DFT results

| Compound | Space group | System | Method | Remark | Result | expt. |
|---|---|---|---|---|---|---|
| KLa2NbO6 | C2/m | - | evGW0@r²SCAN | - | calculated energy gap 5.88 eV | - |
| SiC | Cmmm | at 4 GPa | GFN1-xTB (tight binding) | - | volume per atom 14.8 Å^3/atom | SiC (24-layer polytype, R3m) at ambient pressure: volume 10.37 Å³/atom (diffraction) |
| BaSr₃Mg₂As₄ | Cm | cell parameters taken from BaSr₃Mg₂P₄ | evGW@r²SCAN | - | calculated lowest direct band-gap energy E_dir 1.951 eV | - |
| InAl₅P₆ | C222 | - | PET-OMAD-S (machine-learned potential) | without LO-TO splitting | highest Γ-point phonon frequency 436 cm-1 | - |
| Y2Sc2Si2N | I4/mmm | on the lattice of Y2Sc2Ge2N | PBEsol | - | room-temperature resistivity 80.5 uOhm cm | - |
| CdCo₂P₂ | I4/mmm | - | r2SCAN | - | cell parameter a 3.867 Å; unit-cell parameter c 8.829 Å; theoretical density 7.352 g/cc; ⟨dNN⟩ 2.364 Å; d_min(P–first shell) 2.222 Å; longest P bond length in the first coordination shell 2.225 Å | - |
| SrAgO₂ | C2/m | +1.2% [001] uniaxial strain | PBEsol | - | volume per atom 15.2 Å^3/atom | - |
| ScTiRh | P4/nmm | - | HSE06 | - | formation energy -0.75 eV atom⁻¹ | - |
| Ba4S3Se | Pm-3m | - | mBJ | - | electron band mass 0.52 m0 | - |
| ordered CdBr₀.₇₅Cl₁.₂₅ | Pm | - | MS1 | doubtful: it includes the strain energy of another functional's geometry | ΔE_mix vs. R-3m CdBr₂ and R-3m CdCl₂ 1.732 meV/atom | - |
| MoPd2 | I4/mmm | - | RPA@r²SCAN | - | formation energy 0.01 eV atom⁻¹ | - |
| NaBaAgSnTe2S2 | C2 | - | r2SCAN | - | harmonic average of the effective mass of holes over crystal directions 0.982 m0; maximum zone-centre phonon frequency ω_max of the modelled cell 345.1 cm-1 | - |
| Hg₂Cu₃ | C2/m | - | BEEF-vdW | - | volume per atom 16.9 Å^3/atom | - |
| CaAuB | P-6m2 | - | r²SCAN+rVV10 | - | calculated energy gap 0.00 eV | - |
| Ti₃Te | Pm-3m | - | optB88-vdW | doubtful | average band velocity magnitude at EF 2.330 10⁵ m/s | - |
| CsCl-type MnPd | - | sheared by +5.4% between the [110] and [001] axes | r2SCAN | not the ground state | density of states N(E) averaged over approximately EF ± 0.2 eV 0.507 states/eV per atom; spin polarization near the Fermi level -45.62 %; highest spin magnetic moment among all atomic sites 4.222 μ_B; strain-induced change in total energy 10.81 meV/atom; τ_shear 4.254 GPa | unstrained MnPd (P4/mmm): ordered moment 4.4 μB (for Mn, neutron diffraction) |
| In3Al3Sb5As | P3m1 | - | LDA | doubtful: it includes the strain energy of another functional's geometry | formation energy -0.11 eV atom⁻¹ | - |
| Hf₃SSe₃Te₂ | P3m1 | - | rVV10 | - | minimum optical phonon frequency ω_min at the Γ point (imaginary modes negative) 17.48 cm-1 | - |
| full-Heusler Ba₂AuSb | - | +4.5% (001) biaxial strain | PET-OMat-S+D3(BJ) (machine-learned potential) | - | volume per atom 36.7 Å^3/atom | - |
| NiGe | Pmmn | on the lattice of NiSi | PBEsol | - | calculated energy gap 0.00 eV | - |
| TiNbNi₂Zn₂ | P-3m1 | at p = 20 GPa | r2SCAN | doubtful | density of states N(E) averaged over approximately EF ± 0.2 eV 0.354 states/eV per atom | - |
| ruthenium oxide | P4₂/mnm | -1.5% (001) biaxial strain | HSE06 | - | minimum optical phonon frequency ω_min at the Γ point (imaginary modes negative) 196.5 cm-1 | - |
| SmNi₂P₂ | Fmmm | - | HSEsol | - | volume per atom 13.9 Å^3/atom | - |
| Pb₂CdSnTe₄ | R-3m | - | r2SCAN | - | volume per atom 32.5 Å^3/atom | - |
| YMnCoGe₂ | F222 | - | LDA | - | calculated energy gap 0.00 eV | - |
| Cs₃RbAu₂Bi₂ | Pm | - | PBEsol | - | formation energy -0.41 eV atom⁻¹ | - |
| CuAgCdGeTe₄ | I-4 | - | HSE06 | - | volume per atom 30.6 Å^3/atom | - |
| In₄BiSb₃ | P-43m | +2.4% [001] uniaxial strain | PBEsol | - | volume per atom 35.7 Å^3/atom | - |
| CaMgAu₂Al | I-4m2 | - | MACE-MPA-0 (machine-learned potential) | - | volume per atom 21.6 Å^3/atom | - |
| NaLiTa₂S₄ | P-3m1 | -1.5% (0001) biaxial strain | HSE06 | - | minimum optical phonon frequency ω_min at the Γ point (imaginary modes negative) 45.43 cm-1 | - |
| LaAuGa3 | I4mm | on the lattice of LaNiGa3 | r2SCAN | - | phonon-limited basal-plane resistivity at 300 K 15.88 uOhm cm; phonon contribution to the c-axis resistivity at 300 K 17.17 uOhm cm; electron-phonon coupling constant λ 0.294; electron mean free path λ (300 K) 13.84 nm | - |
| BaAl2Cd2 | I4/mmm | - | rev-vdW-DF2 | - | minimum optical phonon frequency ω_min at the Γ point (imaginary modes negative) 35.93 cm-1 | - |